Calculated properties

Compound; Symmetry; Case; Functional; Remark; Result; experimental value
CdLi2SiTe4; No. 121; -; PET-OMat-S (machine-learned potential); -; lowest Γ-point phonon frequency excluding acoustic modes (imaginary reported as negative) 42.65 cm⁻¹; -
La4CuO7; C2/m; -0.8% uniaxial strain along [100]; DFT (PBEsol); -; "N(E) within ~0.4 eV of E_F 0.063 states/eV per atom; ΔE vs. the undeformed cell 0.432 meV atom⁻¹; uniaxial stress (+ tensile, − compressive) -1.128 GPa"; -
Ba3Sr2Nb4O15; P3m1; -; HSE06 hybrid DFT; -; calculated direct band gap 4.235 eV; -
C2H8N2; P21/c; at 1 GPa; DFT-LDA; -; calculated E_g 4.10 eV; -
C6H3Cl2NO2; No. 11; -; AM05; -; conduction-band effective mass 2.58 mₑ; -
C12H12Br2Cl2AuN2; No. 2; +1.2% strain applied along the [100] axis; r²SCAN+D3(BJ); -; N(E) within ~0.4 eV of E_F 0.091 states/eV per atom; -
BaCuSe3Sn; No. 11; biaxial ε_∥ = -1%, (010) plane; HSE06 hybrid DFT; -; N(E) within ~0.4 eV of E_F 0.318 states/eV per atom; -
Al2CoCu3Hf2; No. 156; +1.6% [11-20] uniaxial strain, lateral dimensions fixed; r²SCAN+rVV10; -; "N(E) within ~0.2 eV of E_F 0.486 states/eV per atom; ΔE vs. the undeformed cell 3.151 meV atom⁻¹; uniaxial stress (+ tensile, − compressive) 4.207 GPa"; -
CoNiSi4Ta2; No. 6; -; r2SCAN meta-GGA; -; E_f -0.36 eV/atom; -
Zn2OCl2; Fddd; +1.5% uniaxial strain along [001], other dimensions held; HSE06 hybrid DFT; -; conduction-band effective mass 0.32 mₑ; -
CdZn4S2Se3; Imm2; -1% biaxial strain in the (100) plane; r2SCAN meta-GGA; -; conduction-band effective mass 0.15 mₑ; -
monoclinic O3Y2; No. 12; under 20 GPa; r2SCAN meta-GGA; -; volume per atom 12.3 A^3/atom; O3Y2 (Ia-3) at ambient pressure: volume = 14.89 Å³/atom (diffraction)
C9H5N; P-1; +1.5% biaxial strain in the (010) plane; r²SCAN+rVV10; doubtful: the cell may not be fully relaxed; hole eff. mass (directional harmonic avg.) 3.254 mₑ; -
Ga2GeN; P63/mmc; at 12 GPa; DFT (PBEsol); -; volume per atom 12.6 A^3/atom; -
AgAl3CoPt; No. 139; -; r2SCAN meta-GGA; -; volume per atom 14.2 A^3/atom; -
AlCuGaY; No. 36; -; DFT (PBEsol); -; E_f -0.51 eV/atom; -